Q: What does PBEsol give for SnAg2Au (space group P4/mmm)?
A: The formation energy is -0.07 eV per atom.

Q: What does PBEsol give for K2Rb2SeSO6 (space group P3m1)?
A: The volume is 19.7 Å³ per atom.

Task: estimate the HSE06 result for ordered Ba0.5Sr0.5Au (space group P4/mmm).
Answer: density of states within about 0.2 eV of the Fermi level 0.560 states/eV per atom, shear modulus (Hill average) 15.41 GPa, Young's modulus (Hill average) 40.24 GPa, elastic constant C11 53.22 GPa, elastic constant C12 25.20 GPa and elastic constant C13 23.63 GPa

Task: estimate the MACE-MPA-0 (machine-learned potential) result for beta-Y2Si2O7 (space group C2/m) (+2% biaxial strain in the (001) plane).
Answer: volume 13.7 Å³ per atom
In the lab, unstrained Y2Si2O7 (C2/m) shows a volume of 12.92 Å³/atom (280 K, diffraction).